DFT results

La2TiNbGe2 [P-4m2], +1% biaxial strain in the (001) plane by MACE-MPA-0 (machine-learned potential) => volume 23.4 Å³ per atom
SrCa2NP [P4/mmm] by mBEEF => volume 22.8 Å³ per atom
NbWMoSi6 [Fmm2] by HSE06 hybrid DFT => volume 13.7 Å³ per atom
Zr2PtS6 [P-3m1], +2% uniaxial strain along [1-100] by DFT-LDA => volume 19.9 Å³ per atom
K2SrSnTe4 [I-42m], +1.5% uniaxial strain along [100] by DFT (PBEsol) => volume 35.3 Å³ per atom
CaCu2Se2 [P-3m1] by HSE06 hybrid DFT => volume 19.9 Å³ per atom
ScTa2Ru3 [P4/mmm] by r2SCAN meta-GGA => volume 15.9 Å³ per atom
M'-LuTaO4 [P2/c] by r²SCAN+D3(BJ) => volume 11.8 Å³ per atom [observed: volume 11.92 Å³/atom (diffraction)]
ZnIn2O4 [R3m] by r²SCAN+D3(BJ) => volume 12.9 Å³ per atom
CoSb3 [Im-3], at 1.5 GPa by HSE06 hybrid DFT => volume 22.4 Å³ per atom [observed: CoSb3 (Im-3) at ambient pressure: volume 23.69 Å³/atom (diffraction)]
Li3TaS3Te [R3m] by r2SCAN meta-GGA => volume 29.6 Å³ per atom
Be2CuAlTe4 [I-42m], at 4.5 GPa by DFT-LDA => volume 22.5 Å³ per atom
Sc3Sb2Te [Immm] by HSE06 hybrid DFT => volume 25.2 Å³ per atom
PbSi4C2Ge3 [Imm2] by DFT (PBEsol) => volume 17.9 Å³ per atom
Rb2LiYF6 [Fm-3m] by r2SCAN meta-GGA => volume 15.4 Å³ per atom
NbCoSi [F-43m], +1.5% uniaxial strain along [111] by rSCAN => volume 14.7 Å³ per atom